Calculations on InSb (space group Pmmn) with DFT (LDA) yield an average DOS within approximately ±0.2 eV of the Fermi level of 0.394 states/eV per atom and a Fermi velocity averaged over the Fermi surface of 11.74 10⁵ m/s.

With PBE+D3(BJ), we obtain for a (1 0 1) slab of tetragonal Na2Zn (space group I4/mcm, no. 140) (4.5 Å slab) a work function of 2.80 eV.

Calculations on a neutral gallium vacancy defect in monoclinic Ag2InGaSe4 (space group C2, no. 5) (32-atom simulation cell, +2.4% equibiaxial strain parallel to (110)) with DFT-PBEsol yield an average outward relaxation of the first-neighbor shell around the defect of -0.092 Å and a maximum displacement of a host atom from its unrelaxed position of 0.210 Å.

Calculations on silicon incorporated on the antimony sublattice in rhombohedral lithium thioantimonite (space group R-3, no. 148) (1 out of 4) with DFT-PBEsol yield an a of 7.040 Å, a length of lattice vector c of 19.02 Å, an average bond length at the dopant site (3 nearest neighbors) of 2.186 Å and a ΔV_atom/V_atom of -0.483 %.

Measurements on MgO (Fm-3m) find a mean surface energy of 1 J/m² (298 K, in vacuum). With MACE-MPA-0 (machine-learned potential), we obtain for the (110) surface of MgO (space group F-43m) (21.2 Å film) a specific surface energy of 1.37 J m-2.

Calculations on a nanosheet of monoclinic BiTaSe4 (space group Cm, no. 8) (1 ML) with MACE-MPA-0 (machine-learned potential) (remark: doubtful: it includes the strain energy of another functional's geometry) yield an E_form of -0.44 eV atom⁻¹.

With DFT-HSE06, we obtain for a (0001) slab of rhombohedral ScInO3 (space group R-3, no. 148) (18.9 Å slab) a calculated bandgap energy of 4.71 eV.

In the lab, AlSb (F-43m) shows a volume of 28.86 Å³/atom (diffraction). Calculations on aluminum antimonide with DFT-r2SCAN yield an average volume per atom of 29.6 Å^3/atom.

With PET-OMat-S (machine-learned potential), we obtain for a neutral Si vacancy (site 5 of 7) in GeSi11 (space group Pmm2) (24-atom cell, Ge-rich) an E_form of 3.29 eV.

With DFT-PBEsol, we obtain for Al2S3 (space group R-3c) an a of 6.022 Å and a length of lattice vector c of 16.30 Å.

With r2SCAN+rVV10, we obtain for arsenic incorporated on the sulfur sublattice (site 2 of 2) in trigonal In3GaSe2S2 (space group P3m1, no. 156) (1 out of 8) (remark: doubtful: the moment doesn't fit the electron count, so bands are partly filled on this k-mesh) a total spin magnetic moment of the cell of 0.556 μB and a largest local magnetic moment (spin contribution) of 0.076 μB.

Calculations on a (10-10) film of MgCd2Zn3O6 (about 10 Å thick ({11-20} on the underlying hexagonal axes), with Cu for the outermost Cd) with DFT-r2SCAN yield a largest local magnetic moment (spin contribution) of 0.597 μB.

Calculations on a neutral germanium vacancy defect (4-fold site) in orthorhombic Ge3Si3N8 (space group Imm2, no. 44) (28-atom supercell) with LAK yield a total spin magnetic moment of the cell of 0.053 μB and a largest local magnetic moment (spin contribution) of 0.075 μB.

Calculations on a (0001) slab of trigonal MnCo2 (space group P-3m1, no. 164) (11.9 Å slab) with DFT-PBE (remark: doubtful) yield a work function of 4.80 eV.

Calculations on the (010) surface of Pb5S4Te (space group C2/m) (8.6 Å film) with DFT-r2SCAN yield an IP of 4.90 eV.

Calculations on orthorhombic AlGa2P3 (space group Cmc2_1, no. 36) with DFT-PBE yield an average ε_∞ of 9.563 and a mean long-wavelength refractive index of 3.092.

With DFT (LDA), we obtain for a (1 0 0) slab of tetragonal CoGa3 (space group P4_2/mnm, no. 136) (9.4 Å slab) an average DOS within approximately ±0.2 eV of the Fermi level of 0.566 states/eV per atom.

With SevenNet-0 (machine-learned potential), we obtain for monoclinic Te2TiO6 (space group P2_1/c, no. 14) a bulk modulus B_0 of 19 GPa.

Calculations on a (11-20) film of AlBN2 (about 7 Å thick (on the ordered crystal's own axes), with In for the outermost Al) with DFT-PBE yield a conduction band minimum below the vacuum level of 3.37 eV.

Calculations on orthorhombic Na4ZnCdS4 (space group I222, no. 23) with DFT-r2SCAN yield an E_form of -1.12 eV atom⁻¹.

Calculations on a (11-20) slab of rhombohedral sodium bismuth fluoride (space group R-3m, no. 166) (6.2 Å slab) with PBE0@PBE yield a conduction band minimum below the vacuum level of 2.03 eV.

Calculations on rhombohedral In5P4As (space group R3m, no. 160) with PET-OMat-S (machine-learned potential) yield a G_VRH of 29.80 GPa, an aggregate Young's modulus Y (VRH) of 75.90 GPa, an elastic constant C11 of 101.7 GPa, an elastic constant C12 of 36.65 GPa, an elastic constant C13 of 29.11 GPa and an elastic constant C33 of 109.3 GPa.

Calculations on silicon incorporated on the bismuth sublattice (3-fold site) in beta-bismuth monoiodide (1 out of 12) with rev-vdW-DF2 yield a substitution energy of 1.44 eV.

Calculations on cubic TiRuTe (space group F-43m, no. 216) with GLLB-SC yield a calculated bandgap energy of 1.42 eV.

With DFT-PBEsol, we obtain for the (010) surface of AgCuAl (space group Imm2) (4.8 Å film) a specific surface energy of 1.50 J m-2.

Calculations on a (1 0 0) slab of orthorhombic PdNiGe (space group Pmn2_1, no. 31) (7.8 Å slab) with DFT-PBEsol yield a specific surface energy of 1.54 J m-2.

With DFT (LDA), we obtain for a nanosheet of hexagonal hafnium disulfide (space group P6_3mc, no. 186) (1 ML) a calculated direct band gap of 1.895 eV.

With r2SCAN+D3(BJ), we obtain for a neutral tellurium-on-tin antisite (next to 6 S) in trigonal Sn2S3Te (space group P3m1, no. 156) (24-atom supercell) an average DOS within approximately ±0.4 eV of the Fermi level of 0.199 states/eV per atom.

Calculations on orthorhombic GaAl2NAs2 (space group Imm2, no. 44) with DFT-PBE yield an a of 3.792 Å, a unit-cell parameter b of 11.35 Å and a length of lattice vector c of 5.219 Å.

Measurements on NiTe2 (P-3m1) find a work function of 4.5 eV (single crystal, (0001) face, 300 K, low-energy cutoff in two-photon photoemission). Calculations on a (10-10) slab of 1T-nickel ditelluride (10.0 Å slab) with DFT-PBE yield a work function of 4.72 eV.

Calculations on trigonal InGaSe2 (space group P-3m1, no. 164) with DFT (LDA) (remark: doubtful: it includes the strain energy of another functional's geometry) yield an E_form of -0.47 eV atom⁻¹.

Measurements on SrTiO3 (Pm-3m) find a volume of 11.85 Å³/atom (diffraction). With DFT-PBE, we obtain for cubic SrTiO3 (space group Pm-3m) an average volume per atom of 12.2 Å^3/atom.